Computed values

chalcopyrite copper gallium disulfide, under uniaxial strain of -3% in the [110] direction by HSE06 => computed electronic band gap 2.20 eV [experimental value: unstrained CuGaS2 (I-42d): band gap 2.43 eV]
Al2GaBN4 (#82) by M05 => computed electronic band gap 5.18 eV
GaAlIn2Se4 (#121), keeping the In2AlGaTe4 lattice by rVV10 => computed electronic band gap 0.35 eV
WTi3 (Cmmm) by LDA => computed electronic band gap 0.00 eV
AlCsSbH (#160), keeping the RbAlSbH lattice by r2SCAN => computed electronic band gap 2.09 eV
ReSSe (#216) by HISS => computed electronic band gap 1.35 eV [experimental value: ReSSe (alloy, P-1): optical gap 1.39 eV (exciton peak in optical absorption)]
Ca2NBr (R-3m) by r2SCAN => computed electronic band gap 2.78 eV
TiSi3O8 (#47) by B3LYP => computed electronic band gap 2.99 eV